DFT results

Compound  Space group  Method  Remark  Volume [Å³ per atom]  lab value
magnesium ferrite  Fd-3m, no. 227  GGA-PBEsol  not the ground state  10.7  volume = 10.43 Å³/atom (diffraction)